First-principles data

TaTiNi10 (C2/m) / r²SCAN / ρ_calc 10.00 g cm⁻³ / average nearest-neighbor distance 2.480 Å / lattice parameter a 7.134 Å / unit-cell edge length b 7.182 Å / cell parameter along the c axis 5.579 Å / conventional unit cell angle β 108.6 deg
tetragonal MnSi2 (manganese disilicide) (I4/mmm), (001)-oriented surface, 11.0 Å film / r²SCAN / net magnetization 0.6 μB/atom
Ti2N (P-31m) / r²SCAN+D3(BJ) / enthalpy of formation -1.5 eV atom⁻¹ [expt.: Ti2N (P42/mnm): formation enthalpy = -397.4 kJ/mol (handbook value quoted as experimental)]
La2OSe2 (Cmc21), (110) surface, 4.0 Å film / GGA-PBEsol / ionisation energy 4.5 eV
rhombohedral Ge2N8Si3Sn (R3m), Sb incorporated on the Ge sublattice (Sb_Ge) (4-fold site), 1 in 4 / r²SCAN / lattice parameter a 5.771 Å / cell parameter along the c axis 14.45 Å / mean dopant–neighbour distance over the 4 closest atoms 2.087 Å / relative change in mean atomic volume 3.584 %
hexagonal BaSiZn (P6_3/mmc), (11-20)-oriented surface, 6.4 Å film / BEEF-vdW / electronic DOS in a window of about ±0.2 eV centered on the Fermi energy 0.581 states/eV per atom
Mg2Pb2Se3Te (P1), (010) surface, 4.2 Å film / MS1 (remark: doubtful: it includes the strain energy of another functional's geometry) / specific surface energy 0.2 J m-2
monoclinic ordered Ge3.5Si1.5C3 (Cm) / MACE-MPA-0 (machine-learned potential) / VRH shear modulus G 52.59 GPa / Hill Young's modulus E_H 139.5 GPa / ν_VRH 0.327 / empirical-model Hv 7.942 GPa
tetragonal GaN7Sc6 (I4/mmm), P incorporated on the N sublattice (P_N) (site 3 of 4), 14.3% P / LDA / calculated energy gap between occupied and unoccupied states 0.000 eV
Ti4VO8 (C2/m) / GGA-PBEsol / electronic DOS in a window of about ±0.4 eV centered on the Fermi energy 0.441 states/eV per atom / spin polarization ratio near the Fermi energy 23.70 % / maximum local spin moment 1.034 Bohr magnetons
monoclinic BiSBr (bismuth sulfobromide) (P2_1/m), free-standing 2D crystal, 1 layer / HISS / CBM depth below vacuum 4.8 eV
tetragonal IrNb5Rh4 (P4/mmm), (110)-oriented surface, 8.0 Å film / GGA-PBEsol / specific surface energy 2.8 J m-2